ordered W0.125Mo0.875 (P2/m, #10), -2.4% equibiaxial strain in (100) | EAM (force field) | mean atomic volume 15.3 A^3/atom
GeAs2STe3 (Imm2), at 2 GPa | PET-OMat-S (machine-learned potential) | mean atomic volume 26.4 A^3/atom
CaO2Sn (Pmma, #51) | DFT (PBEsol) | mean atomic volume 15.2 A^3/atom
Ga3N2P (P3m1, #156) | DFT (PBEsol) | mean atomic volume 14.0 A^3/atom
Eu4Se5Sr (C2/m, #12) | PBE+U | mean atomic volume 30.6 A^3/atom
SnGe3 (P-4m2), -1% biaxial strain in the (100) plane | DFT (PBE) | mean atomic volume 26.5 A^3/atom
spinel nickel orthogermanate, -0.75% equibiaxial strain in (001) | r2SCAN meta-GGA | mean atomic volume 9.9 A^3/atom
CrInNa2O4 (C2/m, #12) | MACE-MPA-0 (machine-learned potential) | mean atomic volume 11.9 A^3/atom
HgGaAlO4 (R3m) | DFT (PBEsol) | mean atomic volume 11.4 A^3/atom
Ga7Te10 (R32, #155) | MACE-MPA-0 (machine-learned potential) | mean atomic volume 33.5 A^3/atom [expt.: volume 31.10 Å³/atom (diffraction)]
copper (Fm-3m, #225) | DFT-LDA | mean atomic volume 10.9 A^3/atom [expt.: volume 11.81 Å³/atom (diffraction)]
CIn2O (P3m1, #156) | DFT (PBE) | mean atomic volume 17.0 A^3/atom
CaCu5-type lanthanum pentanickel | PET-OMat-S (machine-learned potential) | mean atomic volume 14.2 A^3/atom [expt.: volume 14.42 Å³/atom (diffraction)]
ordered Hf0.5Zr0.5N (P4/mmm, #123), +1.6% equibiaxial strain in (001) | PET-MAD-S 1.6 (machine-learned potential) | mean atomic volume 12.2 A^3/atom
AgAlPtRu2 (I4mm, #107) | SevenNet-l3i5 (machine-learned potential) | mean atomic volume 15.1 A^3/atom
stishovite (SiO2) (P42/mnm) | PBE+D3(BJ) | mean atomic volume 7.9 A^3/atom [expt.: volume 7.77 Å³/atom (diffraction)]
CMo2N3Ta2 (P4/mmm, #123), 8 GPa | DFT (PBE) | mean atomic volume 10.4 A^3/atom
ordered InP0.5As0.5 (P-4m2, #115) | PET-OMAD-S (machine-learned potential) | mean atomic volume 26.8 A^3/atom
ordered Sn0.5Ge0.5S0.5Se1.5 (P3m1, #156) | r2SCAN+D3(BJ) | mean atomic volume 23.8 A^3/atom
Al2As6Ga3In (P31m, #157) | MACE-MPA-0 (machine-learned potential) | mean atomic volume 24.6 A^3/atom
lanthanum lutetium oxide (P2_1/m, #11), +2.4% equibiaxial strain in (100) | DFT (PBEsol) | mean atomic volume 14.5 A^3/atom
Al4C4Hf (P-3m1, #164) | DFT (PBE) | mean atomic volume 11.8 A^3/atom
Al2In5N7 (C2, #5), +1.6% equibiaxial strain in (001) | GFN1-xTB (tight binding) | mean atomic volume 16.0 A^3/atom
Co2Nb (P6_3/mmc, #194) | DFT (PBE) (remark: doubtful) | mean atomic volume 12.8 A^3/atom [expt.: Co2Nb (Fd-3m): volume 12.95 Å³/atom (diffraction)]